Simulation summary

We ran HSE06@PBE on CsH2PO4 in P21/m and found that its calculated E_gap is 7.2 eV. When triclinic In4P3Cl3 in P-1 is calculated with r²SCAN, the calculated E_gap is 0.0 eV. When body-centered cubic Au is calculated with LAK, the volume is 19 Å³ per atom. Measurements on Au (Fm-3m) find a volume of 16.96 Å³/atom (diffraction). We ran GGA-PBEsol on monoclinic VHf2N3 in P2/m ((001) in-plane biaxial strain of +2.4%) and found that its distance from Hf to its farthest first-shell neighbor is 2.309 Å and its εzz (z normal to the (001) plane) is -1.846 %. We ran WC on cubic Al2RhLi in Fm-3m and found that its DOS within ~0.2 eV of EF is 0.369 states/eV per atom and its average band velocity magnitude at EF is 8.211 10⁵ m/s. We ran GGA-PBEsol on tetragonal Bi in P4/nmm and found that its volume is 33 Å³ per atom. Experiment gives Bi (R-3m) a volume of 35.07 Å³/atom (78 K, diffraction). We ran GLLB-SC on orthorhombic SnPbO3 in Amm2 and found that its calculated smallest direct gap is 4.130 eV. As measured, SnPbO3 (Fd-3m) has a band gap of 2.8 eV (powder, UV-vis diffuse reflectance). We ran PET-MAD-S 1.6 (machine-learned potential) on orthorhombic W2TeO9 in Cmmm (remark: without LO-TO splitting) and found that its ω_max(Γ) is 961 cm-1. When Ge3S2Se in P2/m is calculated with PET-OMat-S (machine-learned potential), the shear modulus (VRH average) is 33.75 GPa, the VRH-averaged elastic modulus E is 85.37 GPa, the Poisson's ratio from the Hill-averaged bulk and shear moduli is 0.265, the isotropic aggregate VP is 4.713 km s⁻¹, the vt (polycrystal) is 2.665 km s⁻¹ and the θD from elastic constants is 319.7 K. We ran HSE06@PBE on tetragonal ordered Hf0.5Zr0.5Se2 in P-4m2 (remark: doubtful: the k-points may have missed a band edge, or a crossing of bands) and found that its calculated E_gap is 1.1 eV. We ran GGA-PBEsol on monoclinic Mo6C5 in C2/m (under uniaxial strain of +1% in the [100] direction) and found that its distance from C to its farthest first-shell neighbor is 2.199 Å and its mean lateral strain ε_lat is -0.262 %. We ran SevenNet-0 (machine-learned potential) on cubic PbCl2 in Fm-3m and found that its bulk modulus B0 is 33 GPa. When PbCl2 (orthorhombic, Pnma) is measured, the bulk modulus is 28.94 GPa (single crystal, 298 K, adiabatic, Hill average from single-crystal elastic constants, Brillouin scattering). When tetragonal Pd6PtFe in P4/mmm is calculated with GGA-PBE, the DOS within ~0.2 eV of EF is 1.115 states/eV per atom, the spin polarization near the Fermi level is -23.39 % and the largest single-site spin moment (m_max) is 3.320 Bohr magnetons. When TiCuAs in P63/mmc is calculated with GGA-PBE, the formation enthalpy is -0.3 eV per atom. When monoclinic InSe is calculated with WC, the electron band mass is 0.20 m₀. As measured, InSe (phase not stated) has an electron mass of 0.143 m_e. We ran GGA-PBE on monoclinic ScGa3O6 in Cm (pressure: 4 GPa) (remark: doubtful) and found that its orientationally averaged effective hole mass (harmonic average) is 4.517 m₀. We ran GGA-PBEsol on rhombohedral Gd2Mg3Ca3 in R-3m ((0001) in-plane biaxial strain of +2.4%) and found that its εzz (z normal to the (0001) plane) is -0.632 %. When rhombohedral SnBaS2 in R-3m is calculated with GGA-PBE, the C13 is 37.22 GPa, the C33 is 72.16 GPa, the C44 is 36.15 GPa, the Poisson's ratio from the Hill-averaged bulk and shear moduli is 0.275, the isotropic aggregate VP is 4.262 km s⁻¹ and the vt (polycrystal) is 2.375 km s⁻¹. We ran rVV10 on hexagonal GaIn2LuO6 in P-6m2 (using the ScIn2GaO6 cell parameters) and found that its calculated E_gap is 1.5 eV. When fluorite CdF2 in Fm-3m ((111) in-plane biaxial strain of +1.6%) is calculated with GGA-PBE (remark: without LO-TO splitting), the ω_max(Γ) is 284 cm-1. Experiment gives unstrained CdF2 (Fm-3m) a highest zone-centre phonon of 315 cm⁻¹ (300 K, Raman scattering). We ran SevenNet-l3i5+D3(BJ) (machine-learned potential) on monoclinic ordered Sc0.6In0.2Al0.2N in Cm and found that its bulk modulus B0 is 209 GPa. When monoclinic VNbO5 in Cm ((001) in-plane biaxial strain of -2.4%) is calculated with GGA-PBEsol, the E(ε) − E(0) is 15.94 meV per atom and the average in-plane normal stress (+ tensile, − compressive) is -7.745 GPa. When Ge5C3 in P-43m (+2% uniaxial strain along [001]) is calculated with GGA-PBE (remark: without LO-TO splitting), the ω_max(Γ) is 588 cm-1. We ran PET-OMat-S (machine-learned potential) on rhombohedral Co2BaAsPO8 in R3 ((0001) in-plane biaxial strain of -1%) and found that its E(ε) − E(0) is 1.548 meV per atom and its average in-plane normal stress (+ tensile, − compressive) is -1.930 GPa.